Within r2SCAN, KNbS3 [Amm2] (remark: doubtful: it relaxed to a cell whose proportions differ from the given one's by over 8%) is found to have a formation enthalpy of -1.19 eV/atom. Within r2SCAN, ordered Ga0.75Al0.25P [R3m, No. 160] (-1.6% strain applied along the [0001] axis) is found to have a calculated minimum direct band gap of 1.942 eV. MnIr3 [P4/mmm, No. 123] was studied in PBEsol+SOC (remark: not the ground state), where its net spin moment equals 0.00 μ_B/atom. Within MACE-MPA-0+D3(BJ) (machine-learned potential), rhombohedral Sb2Te3 [R-3m, No. 166] ([1-100], [11-20] shear strain component = +2.4%) is found to have a total energy per atom referenced to zero strain of 1.265 meV atom⁻¹ and a shearing stress of 0.537 GPa. Within PBEsol+D3(BJ), AlSe [P63/mmc] is found to have a formation enthalpy of -0.43 eV/atom. Within vdW-DF-cx, MnPt8 [I4/mmm, No. 139] ([100], [001] shear strain component = +6.75%) is found to have a net spin moment of 0.48 μ_B/atom. Within PBEsol, Sc6SiGeC2 [Fm-3m, No. 225] is found to have a lowest optical-branch frequency at the BZ center (negative for an imaginary mode) of 87.37 cm-1. Within r2SCAN, CoPdP [P4/nmm, No. 129] is found to have a cell volume per atom of 12.4 Å³/atom. Within r2SCAN, Al3P2As [I-4m2, No. 119] is found to have an a-axis length of 3.919 Å, a lattice parameter c of 16.60 Å, a D_calc of 2.837 g/cm3 and an average nearest-neighbor distance of 2.390 Å. Within r2SCAN+rVV10, ZrCo2Sb2 [I4/mmm] is found to have a cell volume per atom of 17.7 Å³/atom. Pt [I4/mmm] was studied in PBEsol, where its cell volume per atom equals 15.2 Å³/atom. Measurements on Pt (Fm-3m) find a volume of 15.09 Å³/atom (diffraction). Within PBEsol, Ti3RhMnCo [I4/mmm, No. 139] is found to have a net spin moment of 0.11 μ_B/atom. Within PBEsol, Sr2Rh [Fm-3m, No. 225] is found to have a cell volume per atom of 31.2 Å³/atom. Ag2HgSiTe4 [I-42m, No. 121] was studied in OFR2, where its cell volume per atom equals 30.7 Å³/atom. Within r2SCAN, SrMgBiH [P4/nmm, No. 129] is found to have a hole effective mass (harmonic mean over directions) of 0.279 m_e. AlNbO4 [I-4m2, No. 119] was studied in PBEsol, where its θ_D from elastic constants equals 573.9 K. Within HSE06, MgPb2SSe2 [P3m1, No. 156] (remark: doubtful: it includes the strain energy of another functional's geometry) is found to have a formation enthalpy of -0.83 eV/atom. Within HSE06, LaPd3Au2 [P6/mmm] (on the lattice of SrPd3Au2) is found to have a D(E) averaged from about 0.2 eV below to about 0.2 eV above E_F of 0.242 states/eV per atom. Within M06-SX, ZrPt2S3Se3 [P3m1, No. 156] is found to have a calculated band-gap energy of 0.87 eV. Within r2SCAN+rVV10, NiSe6I2 [P-1] is found to have a highest zone-center phonon frequency of the computed cell of 283.8 cm-1. Within PBEsol, Pt2Cu [I4/mmm] is found to have an electron-phonon resistivity at 300 K of 10.3 μΩ cm. Within PBEsol, CuAlS2 [C2, No. 5] is found to have an average nearest-neighbor distance at the 2-coordinate Cu site of 2.136 Å. Within LDA, Sn2Ge3S2Se3 [R3m, No. 160] (remark: doubtful: it relaxed to a cell whose proportions differ from the given one's by over 8%) is found to have a lowest optical-branch frequency at the BZ center (negative for an imaginary mode) of 38.01 cm-1. Within SCAN0, normal spinel Mg2SnO4 [Fd-3m] is found to have a calculated band-gap energy of 4.82 eV. Within PBEsol, CaCd3ZnTe5 [R3m, No. 160] is found to have an electron effective mass m* of 0.10 m_e. Within MS-PBEl, V2GaC [R-3m, No. 166] is found to have a D(E) averaged from about 0.2 eV below to about 0.2 eV above E_F of 0.649 states/eV per atom and an avg. Fermi velocity v_F of 3.098 10⁵ m/s. RbMgAsCl6 [P312, No. 149] was studied in r2SCAN+rVV10, where its cell volume per atom equals 29.1 Å³/atom. Within HSE06, Sr2BiSbO6 [C2/m, No. 12] is found to have a calculated band-gap energy of 3.18 eV. Nb2Zr4B3C [C2, No. 5] was studied in r2SCAN, where its formation enthalpy equals -0.50 eV/atom. Within MACE-MPA-0 (machine-learned potential), Ca2PtGaO6 [R-3, No. 148] (at a pressure of 8 GPa) is found to have a lowest optical-branch frequency at the BZ center (negative for an imaginary mode) of -53.86 cm-1. Within optB88-vdW, Mn2CrSn [F-43m, No. 216] (remark: doubtful) is found to have a net spin moment of 0.75 μ_B/atom. V5Cr3 [R32, No. 155] was studied in LDA (remark: doubtful: it includes the strain energy of another functional's geometry), where its formation enthalpy equals 0.07 eV/atom.